Within PBEsol, the (100) surface of Pu2Ni2In (P4/mbm) (10.6 Å film) (remark: not the ground state) is found to have a work function of 3.08 eV. Within r2SCAN, an orthorhombic Rh$_{2}$B(010) slab (Pnma) (7.5-Å-thick slab) is found to have a work function of 4.86 eV. a hexagonal HfCuZn(11-20) slab (P-6m2) (6.4-Å-thick slab) was studied in TASK, where its work function equals 4.21 eV. A 2D sheet of rhombohedral Zn$_{2}$In$_{2}$S$_{5}$ (R3m) (number of layers: 2) was studied in vdW-DF-cx (remark: doubtful), where its work function equals 3.81 eV. The (101) surface of La4RhPd (P4/mcc) (9.5 Å film) was studied in PBEsol, where its work function equals 2.79 eV. Within PBEsol, a hexagonal Y$_{3}$CBi(10-10) slab (P6$_{3}$/mmc) (17.5-Å-thick slab) is found to have a work function of 3.51 eV. Within r2SCAN, a tetragonal Ca$_{8}$Y(001) slab (I4/mmm) (10.9-Å-thick slab) is found to have a work function of 2.80 eV. A slab cut parallel to the (100) plane of WMo (thickness ≈ 8 Å, Ru substituted for the outermost Mo) was studied in PBEsol, where its work function equals 4.27 eV. Within HSEsol, a slab cut parallel to the (100) plane of Cu$_{8}$Al (thickness ≈ 8 Å, indexed as {110} in the underlying cubic cell, Ag substituted for the outermost Cu) is found to have a work function of 4.20 eV. Within r2SCAN, a slab cut parallel to the (110) plane of VNi (roughly 9 Å in thickness, corresponding to a {100} face of the cubic parent) is found to have a work function of 4.38 eV. a tetragonal Hf$_{2}$NiSi$_{2}$(100) slab (P4/mbm) (12.3-Å-thick slab) was studied in HSE06, where its work function equals 3.65 eV. a tetragonal Fe$_{5}$CoNi$_{4}$(110) slab (P4/m) (7.9-Å-thick slab) was studied in HSE06, where its work function equals 4.07 eV. Within PBEsol, the (110) surface of NpTe (Pm-3m) (7.8 Å film) is found to have a work function of 3.24 eV. a tetragonal ZrNi$_{2}$Cu(100) slab (I4/mmm) (3.8-Å-thick slab) was studied in BEEF-vdW, where its work function equals 4.00 eV. The (100) surface of BaCu2Si (Pmmn) (12.5 Å film) was studied in rev-vdW-DF2, where its work function equals 3.13 eV. Within PBEsol, the (100) face of tetragonal Au2PrSi2 (I4/mmm) (8.5 Å film) is found to have a work function of 4.13 eV. Within PBEsol, a cubic Ca$_{6}$Sn$_{2}$O(111) slab (Fm-3m) (22.5-Å-thick slab) is found to have a work function of 3.33 eV. Within r2SCAN+SOC, an orthorhombic TaNbMo$_{2}$(010) slab (Cmm2) (6.9-Å-thick slab) is found to have a work function of 4.72 eV. a rhombohedral BaNi$_{2}$Si(11-20) slab (R-3m) (12.0-Å-thick slab) was studied in N12, where its work function equals 2.32 eV. A (100) film of Au2Cu8Ge (about 13 Å thick (on the ordered crystal's own axes)) was studied in PBEsol, where its work function equals 4.96 eV. Sb substituting for Se in a sheet of BiSeBr (1 in 12) was studied in PBEsol (remark: doubtful), where its work function equals 5.81 eV. The neutral S vacancy (3-fold site) in a sheet of TiSnSSe$_{3}$ (36-atom supercell) was studied in PBEsol (remark: doubtful), where its work function equals 5.36 eV. A slab cut parallel to the (010) plane of CN (thickness ≈ 11 Å, Si substituted for the outermost C) was studied in HISS (remark: doubtful: this k-mesh is coarse for a metal), where its work function equals 5.64 eV. Within BEEF-vdW, the (100) surface of Sc3Pd7 (C2/m) (21.1 Å film) is found to have a work function of 3.82 eV. a monoclinic Fe$_{3}$Si$_{4}$(010) slab (C2/m) (7.2-Å-thick slab) was studied in r2SCAN, where its work function equals 4.62 eV. The neutral Se vacancy (site 1 of 3) in a sheet of HfZrSSe$_{3}$ (48-atom supercell) was studied in PBEsol, where its work function equals 5.01 eV. a tetragonal DyRuAsO(100) slab (P4/nmm) (4.0-Å-thick slab) was studied in PBEsol, where its work function equals 4.39 eV. The (110) surface of VTaNbC3 (I4mm) (6.5 Å film) was studied in vdW-DF2, where its work function equals 4.03 eV. a tetragonal Sr$_{2}$Ca$_{2}$SbBiO(100) slab (I4mm) (11.9-Å-thick slab) was studied in vdW-DF3-opt2, where its work function equals 3.38 eV. Within PBEsol, the (10-10) surface of TiNbAl (P63/mmc) (7.9 Å film) is found to have a work function of 4.02 eV. Within PBEsol, the (001) surface of rock-salt TaC (Fm-3m) (8.9 Å film) is found to have a work function of 3.60 eV. In experiments on the (001) surface of TaC (Fm-3m), the work function is 4.3 eV ((001) face, experiment quoted from Aizawa). A slab cut parallel to the (110) plane of Cr$_{4}$Al (thickness ≈ 9 Å, indexed as {310} in the underlying cubic cell, Mo substituted for the outermost Cr) was studied in HISS, where its work function equals 3.60 eV.